Simulation summary

PbGe2Te3 (space group P-3m1, #164), biaxially strained by +0.5% in the (0001) plane / DFT-PBE / calculated band-gap energy: 0.61 eV
MoSSe, ultrathin sheet / HSE03 / calculated band-gap energy: 1.95 eV
TaMo2CrN4 (space group P3m1, #156) / DFT-PBEsol (remark: doubtful) / calculated band-gap energy: 0.00 eV
spinel LiTi2O4 (space group Fd-3m, #227), biaxially strained by +1.5% in the (001) plane / RPBE / calculated band-gap energy: 0.00 eV
chalcopyrite In0.5Ga0.5P (space group I-42d, #122), +3% biaxial strain parallel to (001), zero out-of-plane strain / DFT-PBEsol / calculated band-gap energy: 0.62 eV; vs lab value: In0.5Ga0.5P (phase not stated): band gap = 1.83 eV (p-type)
MnCoAgSn (space group F-43m), -1.6% uniaxial strain along [111] / DFT-PBEsol / calculated band-gap energy: 0.00 eV
SrSi6N8 (space group Imm2) / PBE+D3 / calculated band-gap energy: 3.20 eV; vs lab value: band gap = 3.6 eV (powder, diffuse reflectance edge)
ordered Ba0.5Sr0.5TiO3 (space group P4mm, #99), biaxially strained by -0.8% in the (001) plane / LDA+SOC / calculated band-gap energy: 1.78 eV; vs lab value: Ba0.5Sr0.5TiO3 (alloy, Pm-3m): band gap = 3.46 eV (film, optical absorption edge)
GaBP2 (space group R3m), -3% biaxial strain in the (0001) plane / DFT-r2SCAN / calculated band-gap energy: 0.19 eV
antifluorite dimagnesium germanide (space group Fm-3m, #225) / HSEsol / calculated band-gap energy: 0.51 eV; vs lab value: band gap = 0.54 eV (polycrystal)
cadmium difluoride, ultrathin sheet, in-plane strain: +3%, biaxial / WC / calculated band-gap energy: 3.71 eV
ordered Hf0.25Zr0.75O2 (space group Pmm2, #25) / DFT-PBE / calculated band-gap energy: 4.13 eV
GaAlN2 (space group R3m), R3m order with 12% unlike pairs / PBEsol0 / calculated band-gap energy: 4.28 eV
ordered Ge0.625Si0.375 (space group Pmm2, #25), +1.5% axial strain in the [100] direction / DFT-r2SCAN / calculated band-gap energy: 0.61 eV
TaMo2ReS8 (space group Pmm2), +1% biaxial strain in the (010) plane / HSE06@PBE / calculated band-gap energy: 0.98 eV
PbZn3Se2Te2 (space group Pm), on the lattice of HgZn3Se2Te2 / DFT-PBEsol / calculated band-gap energy: 0.32 eV
V2HfTa2C5 (space group Immm, #71) / DFT-PBEsol / calculated band-gap energy: 0.00 eV
La3YAl4O12 (space group Im-3m, #229), pressure: 6 GPa / HSE06@PBE / calculated band-gap energy: 5.11 eV
ordered Ga0.75Al0.25As (space group Pm, #6), biaxially strained by -1% in the (001) plane / HSE06@PBE / calculated band-gap energy: 1.49 eV; vs lab value: Ga0.75Al0.25As (alloy, F-43m): band gap = 1.81 eV (film, 300 K, direct, reflectivity)
HfSiO4 (space group Cmmm) / HSEsol / calculated band-gap energy: 3.39 eV; vs lab value: HfSiO4 (amorphous): band gap = 6.0 eV
germanium(IV) oxide (space group Pccn, #56), biaxially strained by +3% in the (001) plane / DFT-PBEsol / calculated band-gap energy: 2.67 eV; vs lab value: unstrained GeO2 (amorphous): optical gap = 5.63 eV
AgAlSSe (space group Cc), +1.5% biaxial strain in the (010) plane, other dimensions held / DFT-PBE / calculated band-gap energy: 1.37 eV
ScBiAl2O6 (space group R3), +3% biaxial strain in the (0001) plane, other dimensions held / DFT-PBE / calculated band-gap energy: 2.98 eV
WGeO4 (space group P4/mmm) / DFT-PBEsol / calculated band-gap energy: 0.00 eV
cadmium(II) selenide (space group P3_221, #154), constrained to the HgSe lattice / PBE+D3(BJ) / calculated band-gap energy: 0.00 eV; vs lab value: unstrained CdSe (hexagonal, P63mc): band gap = 1.8 eV
Sc2AlN3 (space group P-3m1, #164) / DFT-r2SCAN / calculated band-gap energy: 0.78 eV
In2GaAsSb2 (space group Pmn2_1, #31), uniaxial [100] strain of +2.4%, laterally clamped / r2SCANh / calculated band-gap energy: 0.39 eV
YAl3N4 (space group C2/m, #12), constrained to the YSc3N4 lattice / DFT-PBE / calculated band-gap energy: 1.75 eV
ordered ScIn0.5Ga0.5O3 (space group P-3m1, #164) / DFT-r2SCAN / calculated band-gap energy: 2.51 eV
Sc2Ge2Te5 (space group P-3m1, #164), +1% biaxial strain parallel to (11-20), zero out-of-plane strain / GLLB-SC / calculated band-gap energy: 1.33 eV
Ta2Si3C5 (space group I-4m2, #119), biaxially strained by +1.6% in the (001) plane / DFT-PBE / calculated band-gap energy: 0.00 eV
villiaumite (sodium fluoride) / GW (G0W0@PBE) / calculated band-gap energy: 10.91 eV; vs lab value: band gap = 11.5 eV (approximate)